| crystal | symmetry | case | theory | remark | result | lab value |
|---|---|---|---|---|---|---|
| GaIr3YGd | R3m | pressure: 12 GPa | HSE06 | - | calculated bandgap 0.00 eV | - |
| Y2PtZn | P4/mmm | - | HSE06 | - | cell volume per atom 22.1 A^3/atom | - |
| CuMo2Nb | P4/mmm | - | SOGGA | - | heat of formation 0.15 eV/atom | - |
| half-Heusler lithium zinc phosphide | - | (111) in-plane biaxial strain of -3%, no out-of-plane cell relaxation | HSE06 | - | calculated bandgap 1.77 eV | unstrained LiZnP (F-43m): band gap = 2.12 eV (95 K) |
| Y2SrBaSe6 | Cm | - | TASK | - | calculated Eg^dir 2.866 eV | - |
| ZnCs4P2 | R-3m | - | LDA | - | heat of formation -0.44 eV/atom | - |
| ordered MgTe0.75Se0.25 | P63mc | - | r²SCAN | - | calculated bandgap 2.99 eV | - |
| Ba2ZrSnO6 | Fm-3m | - | HISS+SOC | - | highest phonon frequency at q = 0 for the cell used in the calculation 818.8 cm-1 | - |
| HgCdSSe | R3m | - | MACE-MPA-0 (machine-learned potential) | without LO-TO splitting | highest-frequency Γ mode without LO–TO splitting 251 cm-1 | - |
| Zr2GeSiO8 | I-4 | - | rigid-ion Morse (force field) | - | cell volume per atom 10.2 A^3/atom | - |
| Cu4CdCaO6 | Pmm2 | - | WC | - | electronic density of states near the Fermi level (within about 0.4 eV) 0.291 states/eV per atom | - |
| TiCu4Te2S2 | Fmm2 | - | HISS | - | cell volume per atom 20.9 A^3/atom | - |
| SrZnSi2N4 | I-4 | - | r²SCAN | - | heat of formation -1.03 eV/atom | - |
| Ni3W | P63/mmc | - | AM05 | - | cell volume per atom 11.5 A^3/atom | - |
| HfNbSe2Te2 | P-3m1 | - | optB88-vdW | - | cell volume per atom 26.4 A^3/atom | - |
| HgP2 | C2/m | - | PBEsol | - | electronic density of states near the Fermi level (within about 0.2 eV) 0.342 states/eV per atom; avg. Fermi velocity vF 8.170 10⁵ m/s | - |
| VMoTi2N4 | P3m1 | - | r²SCAN | without LO-TO splitting | highest-frequency Γ mode without LO–TO splitting 620 cm-1 | - |
| Al2Ru3Ti | Cmmm | - | HSE06 | without LO-TO splitting | highest-frequency Γ mode without LO–TO splitting 349 cm-1 | - |
| Ga5C3N | P63mc | on the lattice of Al5C3N | evGW0@r2SCAN | - | calculated bandgap 1.62 eV | - |
| Ga2MnSO3 | P1 | - | mBJ | not the ground state | magnetic moment per atom 0.71 Bohr magnetons per atom | - |
| ScLu3C2Cl4 | Pm | - | r2SCAN+D3(BJ) | - | heat of formation -1.89 eV/atom | - |
| YAuP | P-6m2 | - | PBEsol | - | mean ρ0 × λ over crystal directions 13.99 10⁻¹⁶ Ω m²; resistivity–mean free path product in the basal plane 15.43 10⁻¹⁶ Ω m²; out-of-plane (c-axis) ρλ product 11.79 10⁻¹⁶ Ω m²; polycrystalline Poisson's ratio ν (Hill average) 0.307; polycrystalline longitudinal elastic wave velocity vl 4.501 km s⁻¹; vt (polycrystal) 2.374 km s⁻¹ | - |
| vacancy-ordered double perovskite cesium zirconium bromide | - | - | PBEsol | doubtful | directional harmonic mean hole mass ⟨1/mh*⟩⁻¹ 1.223 m_0 | - |
| ordered Ta1.5Nb0.5W | P4/mmm | - | HISS | - | lowest zone-center optical phonon frequency (negative if imaginary) 58.26 cm-1 | - |